Calculated properties

| formula | space group | system | method | remark | top zone-centre optical mode [1/cm] | measured |
|---|---|---|---|---|---|---|
| Pb<sub>4</sub>CGe<sub>3</sub> | P-4m2 | under biaxial strain of -1.5% in the (001) plane | HSE06 | without LO-TO splitting | 416 | - |
| Al2SeSTe | Cc | lattice parameters set to Ga2SeSTe values | PBEsol | without LO-TO splitting | 453 | - |
| YFeSi | P4/nmm | - | HSE06 | without LO-TO splitting | 386 | - |
| Zn<sub>2</sub>CuZr | F-43m | - | PET-OMAD-S (machine-learned potential) | without LO-TO splitting | 224 | - |
| NaLi2BrI2 | I4/mmm | at 4 GPa | AM05 | without LO-TO splitting | 227 | - |
| ordered InSb<sub>0.25</sub>P<sub>0.75</sub> | Pm-3m | at the lattice parameters of In<sub>4</sub>SbAs<sub>3</sub> | PBEsol | without LO-TO splitting | 181 | - |
| C40 moly disilicide | - | under biaxial strain of -2.4% in the (10-10) plane | PET-OMat-S+D3(BJ) (machine-learned potential) | without LO-TO splitting | 474 | unstrained MoSi2 (I4/mmm): highest zone-centre phonon 440 cm⁻¹ (Raman scattering) |
| Zn<sub>2</sub>SnCdTe<sub>4</sub> | I-4 | - | PET-OMat-S (machine-learned potential) | without LO-TO splitting | 160 | - |
| Hf2Si | I4/mcm | +2% uniaxial strain along [110], other dimensions held | PBEsol | without LO-TO splitting | 348 | - |
| TiCu4ZnAl2 | P4/mmm | - | PBEsol | without LO-TO splitting | 329 | - |
| Ni<sub>2</sub>CoFe | P4/mmm | under biaxial strain of -1% in the (001) plane | PBEsol | without LO-TO splitting | 297 | - |
| Al<sub>2</sub>In<sub>2</sub>PAs<sub>3</sub> | Cm | - | PET-OMat-S+D3(BJ) (machine-learned potential) | without LO-TO splitting | 394 | - |